Calculated properties

crystal  symmetry  case  functional  result  lab value
Au3Ac3Sb4  I-43d  -  r²SCAN+rVV10  ρ_calc 10.40 g/cm3; formation energy with respect to competing phases -93 meV per atom; atomisation energy per atom 4.49 eV atom⁻¹  -
OsGaSr2O6  C2  -  r²SCAN+rVV10  total magnetic moment per atom 0.00 Bohr magnetons per atom  -
Pb2CaLi  Fm-3m  -  r2SCAN meta-GGA  total magnetic moment per atom 0.00 Bohr magnetons per atom  -
La2Sb  I4/mmm  -  r²SCAN+rVV10  atomic volume 32.5 A^3/atom  volume 32.32 Å³/atom (diffraction)
Th2AsON  Cmmm  -  HSE06 hybrid DFT  ΔEf -2.41 eV atom⁻¹  -
Fe2LiF7  C2/c  -  r²SCAN+U  ΔEf -2.73 eV atom⁻¹  -
antiperovskite PbSr3N  -  -  DFT (PBE)  atomic volume 29.6 A^3/atom  -
double perovskite barium nickel tungstate  -  -  r2SCAN meta-GGA  largest local moment 1.68 μB; μ0M 0.00 T; FM stabilisation energy against the most favourable competing order -21 meV per magnetic atom  ordered moment 2.3 μB (perovskite, for Ni, neutron diffraction)
Hf3Li2O7  P6_3  -  HSE06 hybrid DFT  computed band gap Eg 6.35 eV  -
ScTlCs2F6  R3  -  HSE06 hybrid DFT  computed band gap Eg 6.70 eV  -
V2NaKN4  I-4  -  r²SCAN+rVV10  ρ_calc 3.13 g/cm3; formation energy with respect to competing phases 40 meV per atom; atomisation energy per atom 4.81 eV atom⁻¹  -
PuTlO3  P4/mbm  -  r2SCAN meta-GGA  largest local moment 2.72 μB; μ0M 0.43 T; FM stabilisation energy against the most favourable competing order 2 meV per magnetic atom  -
CuNaSe  P4/nmm  temperature: 300, doping: 20  scattering in proportion to the density of states in r²SCAN with spin-orbit coupling  n-type Seebeck coefficient S (n = 10²⁰ cm⁻³, T = 300 K, scattering rate ∝ DOS) -6 μV/K; p-type Seebeck coefficient S (10²⁰ cm⁻³, 300 K, DOS-proportional scattering) 84 μV/K  -
MnLiAs  P4/nmm  transition: Néel  r²SCAN linear response  θCW (linear response) -3090 K  -
cubic Mn7CaO12  -  -  derived from a Pourbaix diagram (r²SCAN, with tabulated energies of ions and oxides)  worst-case Pourbaix instability ΔG_pbx normalised per manganese atom (pH = 14, E = 0.6 to 1.5 V) 1.01 eV  -
Mn6Lu5C9  I-43m  -  r2SCAN meta-GGA  atomic volume 12.5 A^3/atom  -